Q: What does hybrid DFT (HSE06) give for a neutral Zn vacancy in ZnAg2Sr [R-3m] (simulation box of 32 atoms)?
A: The electronic DOS in a window of about ±0.4 eV centered on the Fermi energy is 0.380 states/eV per atom.

Task: estimate the hybrid DFT (HSE06) result for the (001) facet of VScSb [Pnma] (12.6 Å thin film).
Answer: calculated electronic band gap 0.00 eV

Q: What does r2SCAN+SOC give for a neutral Ti vacancy (8-fold site) in Ti5In3 [P63/mcm] (32-atom cell)?
A: The electronic DOS in a window of about ±0.4 eV centered on the Fermi energy is 1.172 states/eV per atom.

Task: estimate the SevenNet-l3i5 (machine-learned potential) result for a neutral Si vacancy (next to 1 Ir and 8 Ni) in Ni3IrSi2 [Pmc2_1] (pure-element reservoirs, 24-atom supercell).
Answer: ΔEf 2.54 eV

Task: estimate the PET-OMAD-S (machine-learned potential) result for a neutral Sn vacancy in Sn3La3Ca2 [P6_3/mcm] (pure-element reservoirs, 32-atom supercell).
Answer: ΔEf 2.65 eV

Q: What does SevenNet-l3i5 (machine-learned potential) give for NiHfGe [F-43m] (remark: without LO-TO splitting)?
A: The highest Γ-point phonon frequency is 194 cm^-1.

Q: What does MS0 give for IrLiF6 [R-3]?
A: The electronic DOS in a window of about ±0.4 eV centered on the Fermi energy is 0.445 states/eV per atom, the spin polarisation of the electronic states near the Fermi level is -98.23 % and the largest on-site spin moment is 1.281 Bohr magnetons.

Q: What does DFT (r2SCAN) give for Sn substituting for Sb (site 2 of 4) in Al2In3PSb4 [R3m] (site fraction 1/16) (remark: doubtful: the moment doesn't fit the electron count, so bands are partly filled on this k-mesh)?
A: The net spin magnetic moment per cell is 0.556 Bohr magnetons and the largest on-site spin moment is 0.105 Bohr magnetons.

Task: estimate the DFT (r2SCAN) result for Ga substituting for Zn in stannite-type ZnCu2SiS4 (site fraction 1/4).
Answer: cell parameter a 5.286 Å, c 10.37 Å, mean distance between the dopant and its 4 nearest neighbours 2.439 Å and relative variation of the volume per atom 1.209 %

Experimentally, Sc2O3 (Ia-3) has a volume of 11.96 Å³/atom (diffraction).
Task: estimate the DFT (r2SCAN) result for Sc2O3 [R-3c].
Answer: average volume per atom 11.8 Å^3/atom

Task: estimate the DFT (r2SCAN) result for the neutral Sr self-interstitial in Sn3Pd4Sr2As [P-4m2] (pure-element reservoirs, 30-atom supercell) (remark: doubtful: a label or description may not fit the structure that was computed).
Answer: ΔEf 2.33 eV

Task: estimate the sX-LDA result for the (111) facet of AuCu3-type Tl3Y (5.4 Å thin film).
Answer: work function 3.72 eV

Q: What does HSEsol give for Al2Ti8CN3O2 [Cm]?
A: The electronic DOS in a window of about ±0.4 eV centered on the Fermi energy is 0.306 states/eV per atom.

Q: What does HISS give for the (001) facet of HgMgO2 [C2/c] (10.7 Å thin film)?
A: The calculated electronic band gap is 4.49 eV.

Task: estimate the DFT (r2SCAN) result for a neutral P vacancy (site 3 of 4) in Al2PAs [P1] (32-atom cell).
Answer: average displacement of first-nearest-neighbor atoms away from the defect site -0.141 Å and maximum atomic displacement in the host lattice 0.443 Å

Task: estimate the DFT-LDA result for Zn substituting for Cd in Hg2CdMgTe4 [R3m] (site fraction 1/4) (remark: doubtful: it includes the strain energy of another functional's geometry).
Answer: substitution energy 0.00 eV